Calculated properties

| Crystal | Space group | Case | Theory | Remark | V/N [Å³ per atom] | measured |
|---|---|---|---|---|---|---|
| BCl<sub>3</sub> (boron trichloride) | P6<sub>3</sub>/m, no. 176 | 3 GPa | PBEsol+D3 | - | 20.0 | BCl3 (P63/m) at ambient pressure: volume 26.21 Å³/atom (diffraction) |
| Hf<sub>3</sub>SnO<sub>8</sub> | I-42m, no. 121 | +1.2% equibiaxial strain in (001) | mBEEF | - | 11.3 | - |
| TmBi<sub>2</sub>O<sub>4</sub>Br | P4/mmm, no. 123 | - | MACE-MPA-0 (machine-learned potential) | - | 17.5 | volume 16.95 Å³/atom (diffraction) |
| Ca3LaFe4C4 | I4mm | -1.5% biaxial strain in the (100) plane | PBEsol | - | 15.4 | - |
| zircon-type yttrium orthovanadate | - | -4.5% equibiaxial strain in (001) | TM | - | 12.6 | unstrained YVO4 (I41/amd): volume 13.28 Å³/atom (diffraction) |
| Mg<sub>2</sub>BeP<sub>2</sub> | P3m1, no. 156 | - | PBEsol | - | 17.5 | - |
| YInSb2S8 | C2/m | - | rVV10 | - | 24.0 | - |
| Cs5AuBr4 | I4/mmm | - | PET-OMat-S (machine-learned potential) | - | 50.7 | - |
| GaN (gallium nitride) | - | +1% equibiaxial strain in (11-20) | AM05 | - | 11.5 | unstrained GaN (P63mc): volume 11.52 Å³/atom (diffraction) |
| AlPO4 | P21 | - | HSE06 | - | 16.0 | AlPO4 (P3121): volume 12.86 Å³/atom (diffraction) |
| PdPtTe2 | Pmmm | - | MS-PBEl | - | 26.6 | - |
| ordered Ta<sub>0.5</sub>Nb<sub>0.5</sub>As<sub>2</sub> | Cm, no. 8 | - | GAM | - | 17.9 | - |
| HfZr<sub>3</sub>C<sub>2</sub>N<sub>2</sub> | Cmmm, no. 65 | - | PBEsol | - | 12.1 | - |
| Sn<sub>4</sub>Zn<sub>2</sub>SeTe<sub>5</sub> | P3m1, no. 156 | - | PBEsol | - | 27.4 | - |
| BaSeI | Immm, no. 71 | - | PET-MAD-S 1.6 (machine-learned potential) | - | 41.6 | - |
| Rb<sub>2</sub>AuCuSe<sub>2</sub> | C2/m, no. 12 | uniaxially strained by +1% along [100] | PET-MAD-S 1.6 (machine-learned potential) | - | 34.5 | - |
| Na<sub>3</sub>H<sub>2</sub>F | I4/mmm, no. 139 | - | vdW-DF-cx | - | 13.9 | - |
| A15 vanadium-gallium | - | - | r2SCAN | - | 13.4 | - |
| SrI<sub>2</sub> (strontium iodide) | P-62m, no. 189 | - | MACE-MPA-0 (machine-learned potential) | - | 39.0 | SrI2 (Pbca): volume 41.18 Å³/atom (diffraction) |
| ordered CdS<sub>0.4</sub>Se<sub>0.6</sub> | R3m, no. 160 | - | vdW-DF2 | - | 30.5 | - |
| PdPtBr<sub>6</sub> | R-3, no. 148 | - | r2SCAN+rVV10+SOC | - | 24.9 | - |
| WMoIrCu | Pmmm, no. 47 | - | LDA | - | 13.9 | - |
| CoPd<sub>3</sub> | P4/mmm, no. 123 | -1% equibiaxial strain in (001) | r2SCAN | - | 14.0 | - |
| AgCoS<sub>2</sub> | C2/m, no. 12 | - | PBEsol | doubtful: it relaxed to a cell whose proportions differ from the given one's by over 8% | 16.5 | - |